[PET-MAD-S 1.6 (machine-learned potential)] CdHgSe₂ (space group P3m1), (112̄0) biaxial strain, ε = -1.5%: softest optical mode frequency at q = 0 (negative if unstable) = 22.14 cm-1
[PET-OMat-S (machine-learned potential)] ZnSiS₃ (space group R3c): softest optical mode frequency at q = 0 (negative if unstable) = 75.81 cm-1
[optB88-vdW] Na₃As (space group Fm3̄m), -1.5% strain along [110], no Poisson relaxation: softest optical mode frequency at q = 0 (negative if unstable) = 96.89 cm-1
[PET-OMAD-S (machine-learned potential)] Ti2MoIr (space group Fm-3m): softest optical mode frequency at q = 0 (negative if unstable) = 181.9 cm-1
[r2SCAN] ScCu2GaO4 (space group P-3m1): softest optical mode frequency at q = 0 (negative if unstable) = 52.58 cm-1
[SevenNet-0 (machine-learned potential)] BaY₂CuO₅ (space group Immm): softest optical mode frequency at q = 0 (negative if unstable) = -57.86 cm-1
[revPBE+U] BaTiO₃ (space group P4mm), with the lattice vectors of PbTiO₃: softest optical mode frequency at q = 0 (negative if unstable) = 144.8 cm-1, mean clamped-ion dielectric constant = 4.752, direction-averaged n(0) = 2.180, double refraction (ne − no) = -0.116 [experiment: unstrained BaTiO3 (P4mm): electronic permittivity 5.8 (from n squared), refractive index 2.4 (average index), size of the birefringence 0.07 (single crystal)]
[EAM (force field)] Ti₃W₄ (space group Fmmm): softest optical mode frequency at q = 0 (negative if unstable) = 22.71 cm-1
[PET-OMat-S (machine-learned potential)] Bi₂Te₂S, 2D slab, uniaxially strained by +3.6% along a shortest lattice vector, transverse dimensions unchanged: softest optical mode frequency at q = 0 (negative if unstable) = 31.17 cm-1
[PBEsol] wurtzite LiF (space group P63mc), +2% biaxial strain in the (11-20) plane: softest optical mode frequency at q = 0 (negative if unstable) = 135.8 cm-1, mean clamped-ion dielectric constant = 1.897 [experiment: unstrained LiF (Fm-3m): electronic permittivity 1.96]
[PBE] chalcopyrite CuInSe₂, under 2 GPa pressure: softest optical mode frequency at q = 0 (negative if unstable) = 53.24 cm-1
[PBEsol+D3] Li5ClBr4 (space group I4/mmm): softest optical mode frequency at q = 0 (negative if unstable) = 54.25 cm-1
[optB88-vdW] hcp Ir: softest optical mode frequency at q = 0 (negative if unstable) = 117.3 cm-1
[PBE] Al2PSb (space group R3m), -0.5% biaxial strain in the (0001) plane: softest optical mode frequency at q = 0 (negative if unstable) = 74.35 cm-1
[MACE-MPA-0+D3(BJ) (machine-learned potential)] YAl3O6 (space group R3): softest optical mode frequency at q = 0 (negative if unstable) = 162.0 cm-1
[PBEsol] Ba2TiSnO6 (space group P4/mmm): softest optical mode frequency at q = 0 (negative if unstable) = -248.9 cm-1, mean clamped-ion dielectric constant = 5.511